DFT results

Calculations on lautite (CuAsS) in Pnma with GGA-PBE yield a cell volume per atom of 20.0 Å^3/atom. Experiment gives CuAsS (Pnma) a volume of 19.35 Å³/atom (298 K, diffraction).
Calculations on intermetallic AuCu3Sn4 in P-3m1 with GGA-PBEsol yield a unit-cell parameter a of 4.174 Å and a cell length c of 10.23 Å.
Calculations on Ga2AlIn3P4As2 in Cm with GGA-PBEsol (remark: doubtful) yield a static dielectric constant ε0 of 14.3.
With GGA-PBE, we obtain for a (001) slab of rock-salt ZnO in Fm-3m (film thickness 12.8 Å) a surface energy of 0.60 J/m².
Calculations on a cadmium-on-silver substitution (Cd_Ag) in intermetallic Pt2ZnAg in P4/mmm (1 in every 8 substituted) with GGA-PBEsol yield a unit-cell parameter a of 3.966 Å, a cell length c of 3.809 Å, an average distance from the dopant site to its 12 nearest neighbors of 2.785 Å and a change in average atomic volume of 0.325 %.
With GGA-PBE, we obtain for a (0001)-oriented slab of tantalum germanide TaGe2 (thickness ≈ 9 Å, Al substituted for the outermost Ge) an E_vac − EF of 4.38 eV.
Calculations on the (010) surface of Na3AlGeSe in Ima2 (20.6 Å film) with GGA-PBEsol yield an average nearest-neighbour interatomic distance of 2.751 Å, a film thickness measured between the outermost atomic centers of 18.89 Å and a shortest nearest-neighbor distance of 2.504 Å.
With PET-OMAD-S (machine-learned potential), we obtain for a neutral Hf vacancy in HfTiSe4 in P-3m1 (24-atom cell, from the pure elements) (remark: doubtful: it includes the strain energy of another functional's geometry) an E_f of 6.66 eV.
With vdW-DF2, we obtain for a (110) slab of platinum nickel silicide PtNiSi2 in P4mm (film thickness 6.9 Å) an E_vac − EF of 4.93 eV.
Calculations on a lanthanum-on-sodium substitution (La_Na) in intermetallic NaCu2 in Fd-3m (1 in every 8 substituted) with PBEsol+SOC yield a density of states within about 0.4 eV of the Fermi energy of 0.350 states/eV per atom.
With GGA-PBE, we obtain for a (001) film of Ru (about 10 Å thick, with Mo for the outermost Ru) an E_vac − EF of 4.73 eV.
With revPBE, we obtain for Fe6As2P in P-6 (remark: doubtful: it includes the strain energy of another functional's geometry) a formation energy of -0.14 eV per atom.
Calculations on a (010) slab of scandium niobium silicide ScNbSi4 in Amm2 (film thickness 3.6 Å) with DFT-LDA yield a density of states within about 0.2 eV of the Fermi energy of 0.563 states/eV per atom.
Calculations on neutral antisite sulfur on the mercury sublattice (S_Hg) in CdHgSSe in Pmm2 (supercell size: 32 atoms) with HSEsol (remark: doubtful) yield a theoretical widest gap in the density of states around EF of 0.920 eV.
Calculations on Ta substituting for Mo in W2MoSi6 in C222 (1 in 4) with GGA-PBE (remark: doubtful: it includes the strain energy of another functional's geometry) yield an energy of substitution of 0.01 eV.
Calculations on neutral antisite lithium on the cobalt sublattice (Li_Co) (site 1 of 2) in intermetallic LiCo2 in P63/mmc (supercell of 36 atoms, under lithium-rich conditions) with r²SCAN (remark: doubtful: it includes the strain energy of another functional's geometry) yield an E_f of 0.95 eV.
Calculations on the (11-20) surface of NaInF4 in R-3m (3.9 Å film) with SevenNet-0 (machine-learned potential) yield a surface energy of 0.21 J/m².
With GGA-PBEsol, we obtain for a (010) slab of KHS in P21/m (film thickness 4.9 Å) an E_vac − E_VBM of 5.02 eV.
Calculations on a neutral tungsten vacancy defect (Vac_W) (site 1 of 2) in tungsten molybdenum sulfide W3MoS8 in Imm2 (24-atom supercell, referenced to the pure elements) with vdW-DF-cx (remark: doubtful: it includes the strain energy of another functional's geometry) yield an E_f of 6.04 eV.
Calculations on GeSiP2 in Cm with r²SCAN (remark: doubtful: it includes the strain energy of another functional's geometry) yield a formation energy of 0.03 eV per atom.
Calculations on a neutral silicon vacancy defect (Vac_Si) (site 4 of 5) in Si5C in C2/m (supercell of 24 atoms, under carbon-rich conditions) with GGA-PBE yield an E_f of 2.25 eV.
With HSE, we obtain for a neutral Al vacancy in ScAl3N4 in Pm-3m (32-atom cell) (remark: doubtful: the moment doesn't fit the electron count, so bands are partly filled on this k-mesh) a theoretical widest gap in the density of states around EF of 2.969 eV, a theoretical energy of the lowest unoccupied state relative to the highest occupied state of 0.000 eV, a total spin magnetic moment of the cell of 2.227 Bohr magnetons and a maximum local spin moment of 0.171 Bohr magnetons.
With MACE-MPA-0 (machine-learned potential), we obtain for the (001) surface of CdSnO3 in Pnma (11.0 Å film) a surface energy of 1.08 J/m².
With GGA-PBEsol, we obtain for a (0001) slab of C40 VSi2 in P6422 (film thickness 10.5 Å) an average nearest-neighbour interatomic distance of 2.467 Å, a film thickness measured between the outermost atomic centers of 8.535 Å and a shortest nearest-neighbor distance of 2.424 Å.